| Formula | Symmetry | Theory | Result | experimental value |
|---|---|---|---|---|
| rhombohedral AgTaO$_3$ | R3c, no. 161 | revPBE | volume 12.8 Å³ per atom | volume 12.10 Å³/atom (diffraction) |
| grossite CaAl$_4$O$_7$ | - | BEEF-vdW, with its ensemble's spread | formation energy -3.10 eV per atom | formation enthalpy -950.7 kcal/mol (298 K) |
| alpha-CsCl | Pm-3m | HSE06+D3 | static dielectric constant 7.2 | static permittivity 7.2 (table mostly at 300 K) |
| NaI | Fm-3m, no. 225 | PET-OMAD, Reuss's bound at 300 K, on a structure that the potential relaxed and DFT didn't | bulk modulus 13 GPa | bulk modulus 15 GPa (shock wave) |
| La$_2$O$_2$(SO$_4$) | C2/c, no. 15 | HSEsol | theoretical band gap 6.78 eV | band gap 5.3 eV (monoclinic) |
| BaDy2CuO5 | Pnma | revPBE+D3 | electronic permittivity 6.41 | - |
| MnSiO$_3$ clinopyroxene | - | PBE+U | formation energy -2.71 eV per atom | MnSiO3 (P-1): formation enthalpy -315.7 kcal/mol (298 K, crystalline) |
| Co$_2$Al$_5$ | P6$_3$/mmc, no. 194 | vdW-DF3-opt2 | spin moment of Co 0.00 μB | - |